Benchmark for defect chalcopyrite HgAl2S4

Volume: calculated: PBEsol+D3(BJ) 21.03 Å³/atom; r²SCAN+rVV10 22.31 Å³/atom; DFT-PBE 23.45 Å³/atom; PET-OMAD-S (machine-learned potential) 22.1 Å³/atom; PET-OMat-S (machine-learned potential) 23.37 Å³/atom; HSEsol 22.05 Å³/atom; DFT (LDA) 21.33 Å³/atom; r²SCAN+D4 22.39 Å³/atom; DFT-r2SCAN 22.76 Å³/atom; PET-MAD-S 1.6 (machine-learned potential) 22.78 Å³/atom; MACE-MPA-0 (machine-learned potential) 23.42 Å³/atom; DFT-HSE06 22.83 Å³/atom; DFT-PBEsol 22.13 Å³/atom; AFQMC on the volume (with the RPA's size correction and r²SCAN's curve) 22.16 Å³/atom | lab: 22.07 Å³/atom (diffraction)